First-principles data

DFT (r2SCAN) run on cubic NbTiVW (F-43m), biaxial ε_∥ = -0.75%, (001) plane finished: volume = 15.8 Å³ per atom
DFT (r2SCAN) run on BaMgTe2 (R3m) finished: calculated smallest direct gap = 2.104 eV
DFT (PBEsol) run on cubic Na8OSe3 (Pm-3m) finished: bulk modulus = 28 GPa
GFN1-xTB (tight binding) run on rhombohedral Al3GaInP5 (R3m) (remark: without LO-TO splitting) finished: top optical phonon = 406 cm⁻¹
PBEsol on HSE06 bands + spin-orbit coupling run on 2H-gallium monophosphide, uniaxial strain ε = +0.8% along [11-20] finished: hole mobility at 300 K (mean over directions) = 310.9 cm²/(V s), hole mobility at 300 K (along the stress) = 196.0 cm²/(V s), hole mobility at 300 K (across the stress, on average) = 368.4 cm²/(V s) [lab value: unstrained GaP (F-43m): hole mobility = 150 cm²/(V s) (300 K, handbook's upper value for pure samples)]
optB88-vdW run on BaTiP2 (C2/m) finished: density of states within about 0.4 eV of the Fermi level = 0.335 states/eV per atom
PET-OMat-S (machine-learned potential) run on monoclinic BiCa3Cd6Sb2 (C2/m) finished: energy of formation = -0.39 eV per atom
hybrid DFT (HSE06) run on tetragonal Ag2S2Sr (I41/amd), uniaxial strain ε = +2% along [110] finished: calculated smallest direct gap = 3.005 eV, energy relative to the unstrained cell = 1.002 meV/atom, uniaxial stress, positive in tension = 0.657 GPa